Relaxed structures from a DFT study of Sb on Bi's site in Bi2Te3 (R-3m)

They can include metastable forms and reference structures, such as a clean host or a free molecule. Learned potentials proposed many of the starting structures, and made any amorphous part.

A periodic cell (Bi19SbTe30), relaxed in r2SCAN+rVV10:
50
Lattice="-10.9873 3.8061 0 -2.1975 6.3435 -10.4599 -2.1975 -8.8809 -10.4599" pbc="T T T"
Bi -13.188 -0.019 -18.856
Bi -8.781 -0.011 -18.874
Te -11.001 -1.307 -17.115
Te -6.611 -1.319 -17.123
Te -13.209 2.494 -17.117
Te -13.16 -2.483 -14.264
Te -8.764 -2.483 -14.266
Te -4.367 -2.482 -14.271
Te -10.945 1.324 -14.262
Te -6.568 1.323 -14.259
Te -13.177 5.137 -14.268
Te -8.779 5.119 -14.257
Bi -10.982 -3.777 -12.521
Bi -6.583 -3.787 -12.529
Bi -13.175 0.029 -12.523
Bi -8.769 0.016 -12.506
Bi -4.393 0.022 -12.521
Bi -11.003 3.822 -12.515
Bi -6.586 3.831 -12.52
Bi -13.181 7.641 -12.522
Te -13.181 -5.066 -10.453
Te -8.788 -5.075 -10.457
Te -4.391 -5.054 -10.459
Te -10.988 -1.265 -10.462
Te -6.576 -1.286 -10.457
Te -2.222 -1.275 -10.452
Te -8.795 2.545 -10.457
Te -4.396 2.535 -10.465
Te -10.988 6.344 -10.455
Te -6.593 6.348 -10.453
Bi -2.212 -6.36 -8.414
Bi -8.792 -2.557 -8.41
Sb -4.401 -2.553 -8.401
Bi -6.608 1.233 -8.414
Bi -2.201 1.24 -8.41
Bi -11.007 1.259 -8.407
Bi -4.4 5.049 -8.404
Bi -8.79 5.06 -8.397
Te -6.563 -3.819 -6.694
Te -2.284 -3.814 -6.694
Te -4.421 -0.122 -6.696
Te -8.828 -0.047 -6.663
Te -6.609 3.745 -6.663
Te -2.224 3.744 -6.657
Te -11.014 3.759 -6.656
Te -2.169 -1.206 -3.796
Te -8.765 2.593 -3.805
Te -4.369 2.576 -3.811
Bi -6.59 1.287 -2.066
Bi -2.191 1.308 -2.042

A periodic cell (Bi19SbTe30, charge +2), relaxed in r2SCAN+rVV10:
50
Lattice="-10.9873 3.8061 0 -2.1975 6.3435 -10.4599 -2.1975 -8.8809 -10.4599" pbc="T T T"
Te -4.386 -2.5 -20.834
Bi -8.818 -0.017 -18.853
Bi -13.15 -0.078 -18.829
Te -10.984 -1.28 -17.05
Te -6.617 -1.305 -17.108
Te -13.252 2.503 -17.149
Te -13.168 -2.495 -14.267
Te -8.798 -2.485 -14.336
Te -4.408 -2.469 -14.316
Te -10.997 1.368 -14.345
Te -6.613 1.365 -14.256
Te -13.224 5.156 -14.31
Te -8.736 5.1 -14.206
Bi -6.624 -3.814 -12.611
Bi -13.202 0.049 -12.573
Bi -8.854 0.001 -12.614
Bi -11.074 3.849 -12.622
Bi -10.967 -3.753 -12.513
Bi -4.468 0.009 -12.543
Bi -13.093 7.535 -12.467
Bi -6.551 3.815 -12.44
Te -6.699 -1.264 -10.571
Te -8.793 -5.075 -10.465
Te -4.44 -5.036 -10.502
Te -2.241 -1.253 -10.495
Te -11.052 -1.231 -10.492
Te -8.745 2.513 -10.352
Te -4.346 2.507 -10.394
Te -10.9 6.29 -10.385
Te -6.538 6.349 -10.415
Sb -4.627 -2.644 -8.768
Bi -2.241 -6.548 -8.53
Bi -8.889 -2.545 -8.451
Bi -6.731 1.258 -8.504
Bi -2.092 1.202 -8.368
Bi -11.06 1.361 -8.397
Bi -4.408 4.979 -8.327
Bi -8.7 5.105 -8.335
Te -6.616 -3.77 -6.775
Te -8.864 -0.029 -6.681
Te -2.62 -3.062 -6.58
Te -6.587 3.672 -6.624
Te -2.19 3.708 -6.612
Te -10.872 3.8 -6.618
Te -3.977 -0.564 -6.527
Te -4.352 2.503 -3.852
Te -8.735 2.551 -3.743
Te -2.04 -1.219 -3.62
Bi -6.538 1.278 -2.008
Bi -2.184 1.315 -2.03

A periodic cell (Bi19SbTe30, charge -2), relaxed in r2SCAN+rVV10:
50
Lattice="-10.9873 3.8061 0 -2.1975 6.3435 -10.4599 -2.1975 -8.8809 -10.4599" pbc="T T T"
Bi -13.168 0.021 -18.903
Bi -8.763 -0.011 -18.894
Te -10.991 -1.267 -17.148
Te -6.617 -1.301 -17.133
Te -13.186 2.508 -17.138
Te -13.146 -2.506 -14.287
Te -8.748 -2.512 -14.24
Te -4.389 -2.524 -14.236
Te -10.941 1.317 -14.231
Te -6.56 1.294 -14.241
Te -13.19 5.105 -14.236
Te -8.797 5.116 -14.241
Bi -6.576 -3.856 -12.565
Bi -10.986 -3.776 -12.535
Bi -13.194 0.028 -12.507
Bi -8.741 0.014 -12.47
Bi -4.407 0.03 -12.504
Bi -11.02 3.801 -12.46
Bi -6.586 3.872 -12.502
Bi -13.213 7.657 -12.507
Te -2.218 -8.851 -10.473
Te -8.77 -5.035 -10.454
Te -6.576 -1.304 -10.46
Te -10.998 6.355 -10.457
Te -6.584 6.358 -10.477
Te -4.376 -4.989 -10.411
Te -10.981 -1.262 -10.445
Te -2.23 -1.29 -10.443
Te -8.786 2.542 -10.437
Te -4.414 2.538 -10.448
Bi -2.21 -6.354 -8.416
Bi -8.743 -2.528 -8.42
Bi -6.563 1.182 -8.37
Bi -11.007 1.269 -8.401
Bi -4.4 5.042 -8.431
Bi -8.796 5.068 -8.411
Sb -4.383 -2.529 -8.324
Bi -2.238 1.268 -8.332
Te -6.517 -3.791 -6.714
Te -2.297 -3.787 -6.695
Te -6.622 3.768 -6.69
Te -2.199 3.799 -6.667
Te -8.841 -0.002 -6.624
Te -11.017 3.794 -6.635
Te -4.415 0.13 -6.452
Te -4.4 2.461 -3.991
Te -2.184 -1.183 -3.75
Te -8.78 2.575 -3.815
Bi -6.591 1.283 -2.099
Bi -2.238 1.44 -2.032

A periodic cell (Bi37SbTe57), relaxed in r2SCAN+rVV10:
95
Lattice="-4.3949 10.1496 -10.4599 -15.3822 3.8061 0 -4.3949 12.687 10.4599" pbc="T T T"
Bi -17.584 12.681 -8.421
Bi -13.191 12.685 -8.418
Bi -8.794 12.678 -8.42
Te -4.399 7.608 -6.705
Te -15.386 11.414 -6.702
Te -10.993 11.415 -6.703
Te -6.596 11.414 -6.701
Te -17.58 15.223 -6.703
Te -13.18 15.232 -6.705
Te -8.794 15.222 -6.706
Te -10.986 6.34 -3.764
Te -6.59 6.338 -3.763
Te -17.577 10.145 -3.766
Te -13.181 10.144 -3.765
Te -8.787 10.146 -3.762
Te -4.393 10.145 -3.766
Te -10.978 13.95 -3.756
Te -15.378 13.954 -3.765
Te -6.593 13.953 -3.761
Te -17.58 17.761 -3.765
Te -13.181 17.76 -3.763
Te -8.793 17.759 -3.757
Bi -13.182 5.075 -2.041
Bi -8.788 5.075 -2.045
Bi -4.392 5.093 -2.03
Bi -15.379 8.879 -2.05
Bi -10.984 8.878 -2.045
Bi -6.589 8.879 -2.047
Bi -17.575 12.685 -2.05
Bi -13.18 12.686 -2.048
Bi -8.774 12.677 -2.028
Bi -19.776 16.492 -2.048
Bi -15.395 16.486 -2.036
Bi -10.99 16.491 -2.046
Bi -6.595 16.493 -2.043
Bi -17.583 20.301 -2.049
Bi -13.184 20.296 -2.043
Bi -8.788 20.301 -2.039
Te -0.003 0.001 0.001
Te -10.987 3.804 0
Te -6.594 3.808 0.002
Te -2.199 3.807 0.001
Te -13.187 7.61 -0.002
Te -8.788 7.61 -0.004
Te -4.394 7.624 -0.001
Te -15.382 11.411 -0.007
Te -10.987 11.411 0.001
Te -6.578 11.406 0.001
Te -17.592 15.212 -0.004
Te -13.194 15.22 -0.001
Te -8.794 15.215 0.005
Te -19.781 19.027 -0.004
Te -15.393 19.028 -0.003
Te -10.988 19.026 0.001
Te -21.979 22.832 -0.001
Te -17.583 22.835 -0.002
Te -13.191 22.833 0
Bi -15.386 6.342 2.043
Bi -10.988 6.341 2.04
Bi -6.582 6.345 2.027
Bi -17.598 10.149 2.025
Bi -13.192 10.144 2.043
Sb -4.401 10.143 2.041
Bi -8.785 10.152 2.028
Bi -11.002 13.947 2.043
Bi -6.603 13.934 2.025
Bi -15.402 13.956 2.027
Bi -17.586 17.74 2.024
Bi -13.19 17.758 2.039
Bi -8.793 17.75 2.043
Bi -19.783 21.558 2.04
Bi -15.394 21.56 2.042
Bi -10.993 21.561 2.039
Te -6.53 8.918 3.721
Te -17.652 12.721 3.722
Te -19.783 16.41 3.719
Te -15.395 8.888 3.756
Te -10.982 8.882 3.755
Te -13.205 12.684 3.757
Te -8.796 12.684 3.755
Te -15.389 16.489 3.751
Te -10.996 16.488 3.758
Te -6.594 16.477 3.755
Te -17.592 20.281 3.754
Te -13.192 20.297 3.758
Te -15.393 11.422 6.694
Te -10.986 11.416 6.699
Te -6.595 11.416 6.704
Te -17.579 15.222 6.702
Te -13.187 15.22 6.7
Te -8.79 15.228 6.705
Te -19.777 19.015 6.694
Bi -15.383 13.957 8.42
Bi -10.985 13.958 8.416
Bi -6.595 13.957 8.416

A periodic cell (Bi19SbTe30), relaxed in HSE06:
50
Lattice="-10.9873 3.8061 0 -2.1975 6.3435 -10.4599 -2.1975 -8.8809 -10.4599" pbc="T T T"
Bi -13.187 -0.021 -18.866
Bi -8.779 -0.012 -18.884
Te -6.607 -1.312 -17.151
Te -10.998 -1.3 -17.144
Te -13.204 2.501 -17.148
Te -13.162 -2.492 -14.235
Te -8.767 -2.488 -14.237
Te -4.372 -2.49 -14.24
Te -10.949 1.317 -14.234
Te -6.572 1.316 -14.23
Te -13.18 5.128 -14.24
Te -8.781 5.115 -14.228
Bi -10.982 -3.777 -12.513
Bi -6.585 -3.787 -12.52
Bi -13.176 0.028 -12.515
Bi -8.771 0.017 -12.497
Bi -4.394 0.024 -12.511
Bi -11.003 3.822 -12.507
Bi -6.588 3.831 -12.51
Bi -13.182 7.64 -12.513
Te -13.181 -5.066 -10.453
Te -8.789 -5.075 -10.456
Te -4.391 -5.052 -10.458
Te -10.987 -1.268 -10.462
Te -6.575 -1.286 -10.458
Te -2.222 -1.275 -10.452
Te -8.796 2.545 -10.456
Te -4.396 2.537 -10.464
Te -10.987 6.342 -10.456
Te -6.592 6.348 -10.454
Bi -2.211 -6.359 -8.422
Bi -8.789 -2.557 -8.42
Sb -4.401 -2.553 -8.409
Bi -6.606 1.231 -8.423
Bi -2.2 1.24 -8.419
Bi -11.006 1.258 -8.416
Bi -4.4 5.049 -8.412
Bi -8.788 5.06 -8.406
Te -6.56 -3.813 -6.723
Te -2.281 -3.806 -6.722
Te -4.417 -0.115 -6.724
Te -8.824 -0.04 -6.692
Te -11.009 3.766 -6.687
Te -6.607 3.75 -6.692
Te -2.222 3.753 -6.685
Te -2.174 -1.213 -3.765
Te -8.768 2.586 -3.777
Te -4.373 2.57 -3.782
Bi -6.592 1.288 -2.056
Bi -2.192 1.31 -2.033

A periodic cell (Bi19SbTe30, charge +2), relaxed in HSE06:
50
Lattice="-10.9873 3.8061 0 -2.1975 6.3435 -10.4599 -2.1975 -8.8809 -10.4599" pbc="T T T"
Te -4.389 -2.499 -20.837
Bi -8.812 -0.026 -18.854
Bi -13.152 -0.086 -18.833
Te -13.245 2.485 -17.172
Te -10.978 -1.285 -17.076
Te -6.613 -1.32 -17.131
Te -8.808 -2.481 -14.315
Te -4.408 -2.467 -14.296
Te -10.999 1.36 -14.317
Te -13.168 -2.49 -14.248
Te -6.612 1.368 -14.214
Te -8.737 5.091 -14.164
Te -13.206 5.16 -14.244
Bi -6.629 -3.801 -12.611
Bi -8.853 -0.004 -12.61
Bi -13.203 0.052 -12.568
Bi -11.073 3.838 -12.617
Bi -10.971 -3.744 -12.508
Bi -4.47 0.003 -12.535
Bi -13.103 7.549 -12.466
Bi -6.548 3.821 -12.436
Te -6.694 -1.261 -10.566
Te -8.794 -5.079 -10.463
Te -4.44 -5.036 -10.502
Te -2.235 -1.253 -10.492
Te -11.048 -1.229 -10.49
Te -8.747 2.512 -10.358
Te -4.353 2.506 -10.392
Te -10.904 6.293 -10.389
Te -6.541 6.348 -10.417
Sb -4.622 -2.646 -8.777
Bi -2.236 -6.59 -8.544
Bi -8.892 -2.55 -8.452
Bi -6.772 1.28 -8.531
Bi -2.08 1.203 -8.378
Bi -11.051 1.378 -8.41
Bi -4.403 4.971 -8.331
Bi -8.71 5.101 -8.34
Te -6.605 -3.77 -6.818
Te -8.878 -0.028 -6.72
Te -6.59 3.678 -6.655
Te -2.606 -3.02 -6.603
Te -2.186 3.701 -6.631
Te -10.887 3.793 -6.64
Te -3.938 -0.576 -6.544
Te -4.352 2.522 -3.812
Te -8.744 2.563 -3.712
Te -2.05 -1.222 -3.599
Bi -6.543 1.282 -2.011
Bi -2.184 1.31 -2.036

A periodic cell (Bi19SbTe30, charge -2), relaxed in HSE06:
50
Lattice="-10.9873 3.8061 0 -2.1975 6.3435 -10.4599 -2.1975 -8.8809 -10.4599" pbc="T T T"
Bi -13.171 0.017 -18.911
Bi -8.763 -0.022 -18.901
Te -10.994 -1.273 -17.193
Te -6.616 -1.299 -17.164
Te -13.185 2.498 -17.177
Te -13.146 -2.5 -14.254
Te -8.743 -2.501 -14.201
Te -4.388 -2.527 -14.201
Te -10.945 1.323 -14.185
Te -6.561 1.287 -14.213
Te -13.19 5.109 -14.191
Te -8.798 5.125 -14.212
Bi -6.571 -3.86 -12.562
Bi -10.986 -3.774 -12.53
Bi -13.197 0.031 -12.499
Bi -8.737 0.021 -12.46
Bi -4.409 0.033 -12.501
Bi -11.019 3.804 -12.451
Bi -6.585 3.877 -12.502
Bi -13.219 7.665 -12.5
Te -2.22 -8.854 -10.473
Te -8.77 -5.036 -10.451
Te -6.578 -1.305 -10.466
Te -10.997 6.355 -10.458
Te -6.583 6.354 -10.481
Te -4.375 -4.982 -10.4
Te -10.98 -1.264 -10.445
Te -2.227 -1.29 -10.447
Te -8.788 2.541 -10.44
Te -4.415 2.538 -10.449
Bi -2.208 -6.367 -8.425
Bi -8.739 -2.53 -8.427
Bi -6.559 1.179 -8.374
Bi -11.01 1.266 -8.411
Bi -4.398 5.041 -8.434
Bi -8.795 5.06 -8.418
Sb -4.383 -2.532 -8.325
Bi -2.238 1.267 -8.328
Te -6.505 -3.799 -6.761
Te -2.309 -3.804 -6.74
Te -8.836 -0.004 -6.661
Te -11.012 3.786 -6.666
Te -6.618 3.762 -6.722
Te -2.198 3.797 -6.695
Te -4.417 0.165 -6.471
Te -4.401 2.459 -3.961
Te -8.788 2.581 -3.786
Te -2.187 -1.175 -3.714
Bi -6.596 1.284 -2.101
Bi -2.239 1.458 -2.019

A periodic cell (Bi19SbTe30), relaxed in DD-RSH-CAM:
50
Lattice="-10.9873 3.8061 0 -2.1975 6.3435 -10.4599 -2.1975 -8.8809 -10.4599" pbc="T T T"
Bi -13.188 -0.019 -18.856
Bi -8.781 -0.011 -18.874
Te -11.001 -1.307 -17.115
Te -6.611 -1.319 -17.123
Te -13.209 2.494 -17.117
Te -13.16 -2.483 -14.264
Te -8.764 -2.483 -14.266
Te -4.367 -2.482 -14.271
Te -10.945 1.324 -14.262
Te -6.568 1.323 -14.259
Te -13.177 5.137 -14.268
Te -8.779 5.119 -14.257
Bi -10.982 -3.777 -12.521
Bi -6.583 -3.787 -12.529
Bi -13.175 0.029 -12.523
Bi -8.769 0.016 -12.506
Bi -4.393 0.022 -12.521
Bi -11.003 3.822 -12.515
Bi -6.586 3.831 -12.52
Bi -13.181 7.641 -12.522
Te -13.181 -5.066 -10.453
Te -8.788 -5.075 -10.457
Te -4.391 -5.054 -10.459
Te -10.988 -1.265 -10.462
Te -6.576 -1.286 -10.457
Te -2.222 -1.275 -10.452
Te -8.795 2.545 -10.457
Te -4.396 2.535 -10.465
Te -10.988 6.344 -10.455
Te -6.593 6.348 -10.453
Bi -2.212 -6.36 -8.414
Bi -8.792 -2.557 -8.41
Sb -4.401 -2.553 -8.401
Bi -6.608 1.233 -8.414
Bi -2.201 1.24 -8.41
Bi -11.007 1.259 -8.407
Bi -4.4 5.049 -8.404
Bi -8.79 5.06 -8.397
Te -6.563 -3.819 -6.694
Te -2.284 -3.814 -6.694
Te -4.421 -0.122 -6.696
Te -8.828 -0.047 -6.663
Te -6.609 3.745 -6.663
Te -2.224 3.744 -6.657
Te -11.014 3.759 -6.656
Te -2.169 -1.206 -3.796
Te -8.765 2.593 -3.805
Te -4.369 2.576 -3.811
Bi -6.59 1.287 -2.066
Bi -2.191 1.308 -2.042

A periodic cell (Bi19SbTe30, charge +2), relaxed in DD-RSH-CAM:
50
Lattice="-10.9873 3.8061 0 -2.1975 6.3435 -10.4599 -2.1975 -8.8809 -10.4599" pbc="T T T"
Te -4.39 -2.501 -20.836
Bi -13.155 -0.084 -18.823
Bi -8.814 -0.025 -18.843
Te -6.612 -1.318 -17.102
Te -13.25 2.487 -17.147
Te -10.982 -1.287 -17.048
Te -13.165 -2.488 -14.277
Te -8.804 -2.476 -14.34
Te -4.406 -2.466 -14.326
Te -10.995 1.364 -14.345
Te -13.211 5.163 -14.276
Te -6.613 1.374 -14.247
Te -8.734 5.096 -14.192
Bi -6.628 -3.803 -12.621
Bi -8.85 0 -12.619
Bi -13.201 0.052 -12.579
Bi -11.073 3.84 -12.63
Bi -10.97 -3.745 -12.517
Bi -4.471 0.005 -12.55
Bi -13.098 7.548 -12.474
Bi -6.548 3.818 -12.444
Te -6.695 -1.263 -10.567
Te -8.793 -5.078 -10.462
Te -4.442 -5.034 -10.502
Te -2.24 -1.251 -10.492
Te -11.048 -1.23 -10.492
Te -8.748 2.512 -10.355
Te -4.349 2.507 -10.395
Te -10.903 6.291 -10.387
Te -6.541 6.347 -10.418
Sb -4.623 -2.643 -8.768
Bi -2.238 -6.572 -8.531
Bi -6.75 1.268 -8.511
Bi -8.892 -2.548 -8.442
Bi -2.089 1.202 -8.363
Bi -11.055 1.367 -8.398
Bi -4.405 4.974 -8.32
Bi -8.709 5.099 -8.329
Te -6.608 -3.772 -6.789
Te -8.873 -0.03 -6.689
Te -2.614 -3.039 -6.583
Te -6.591 3.669 -6.628
Te -2.19 3.7 -6.602
Te -10.886 3.788 -6.614
Te -3.96 -0.574 -6.52
Te -4.347 2.519 -3.845
Te -8.739 2.567 -3.741
Te -2.042 -1.219 -3.624
Bi -6.54 1.283 -2.02
Bi -2.181 1.311 -2.042

A periodic cell (Bi19SbTe30, charge -2), relaxed in DD-RSH-CAM:
50
Lattice="-10.9873 3.8061 0 -2.1975 6.3435 -10.4599 -2.1975 -8.8809 -10.4599" pbc="T T T"
Bi -13.174 0.017 -18.9
Bi -8.765 -0.02 -18.889
Te -10.998 -1.274 -17.162
Te -6.619 -1.298 -17.129
Te -13.186 2.495 -17.148
Te -13.142 -2.502 -14.29
Te -8.737 -2.499 -14.228
Te -4.387 -2.52 -14.227
Te -10.942 1.326 -14.213
Te -6.559 1.288 -14.248
Te -13.185 5.11 -14.222
Te -8.794 5.13 -14.239
Bi -6.569 -3.865 -12.571
Bi -10.984 -3.775 -12.543
Bi -13.196 0.025 -12.511
Bi -8.737 0.02 -12.472
Bi -4.408 0.033 -12.511
Bi -11.016 3.805 -12.462
Bi -6.584 3.871 -12.513
Bi -13.215 7.664 -12.513
Te -2.221 -8.851 -10.474
Te -6.576 -1.309 -10.466
Te -10.997 6.355 -10.458
Te -6.583 6.355 -10.482
Te -8.77 -5.034 -10.449
Te -4.375 -4.979 -10.397
Te -10.981 -1.264 -10.445
Te -2.23 -1.293 -10.447
Te -8.787 2.541 -10.438
Te -4.415 2.539 -10.447
Bi -2.209 -6.363 -8.411
Bi -8.742 -2.525 -8.415
Bi -6.564 1.174 -8.365
Bi -11.009 1.267 -8.397
Bi -4.401 5.045 -8.421
Bi -8.797 5.06 -8.405
Sb -4.384 -2.525 -8.318
Bi -2.238 1.262 -8.319
Te -6.509 -3.8 -6.734
Te -2.31 -3.801 -6.712
Te -6.62 3.752 -6.693
Te -2.203 3.792 -6.669
Te -8.841 -0.003 -6.624
Te -11.015 3.785 -6.629
Te -4.422 0.144 -6.444
Te -4.396 2.459 -3.997
Te -8.785 2.582 -3.822
Te -2.186 -1.165 -3.742
Bi -6.594 1.289 -2.11
Bi -2.236 1.462 -2.032
